r²SCAN+U run on Fe1 Li1 Mn2 O4 in I-42m, tetragonal finished: energy of formation = -1.95 eV per atom
DFT-HSE06 run on Cd1 F2 in P-62m, hexagonal finished: theoretical least direct gap = 5.06 eV, density = 6.92 g/cm³, energy above competing phases = 68 meV/atom [lab value: Cd1 F2 (Fm-3m): smallest direct gap = 8.4 eV, density = 6.33 g/cm³ (298 K)]
DFT-r2SCAN run on Sc2 Si4 V3 in P2_1/c, monoclinic finished: net moment = 0.00 μB per atom
DFT-PBEsol run on Bi1 Na1 O6 V2 in I4mm, tetragonal finished: volume = 12.5 Å³ per atom
DFT-r2SCAN run on GdTaC2 in R-3m finished: net moment = 0.00 μB per atom
r²SCAN+U run on Al1 Cr1 O4 Zn1 in P-4m2, tetragonal finished: density = 5.01 g/cm³
HSEsol run on Cl3 Ge1 Rb1 in Ama2, orthorhombic finished: energy of formation = -1.40 eV per atom
r²SCAN+rVV10 run on antifluorite Rb2O finished: shear modulus = 12 GPa, Young's modulus = 31 GPa
DFT-r2SCAN run on Cs2Au2Sb in P-3m1 finished: density = 6.48 g/cm³, energy above competing phases = 35 meV/atom
r²SCAN+D4 run on Mo1 S1 Te1 in F-43m, cubic finished: density = 6.30 g/cm³, energy above competing phases = 48 meV/atom, states at Fermi level = 0.88 per eV per atom
DFT-r2SCAN run on Ag2 La1 in Imma, orthorhombic finished: bulk modulus = 61 GPa
DFT-r2SCAN run on Cd1 F10 Hg4 Pb2 in P4/nmm, tetragonal finished: energy of formation = -1.95 eV per atom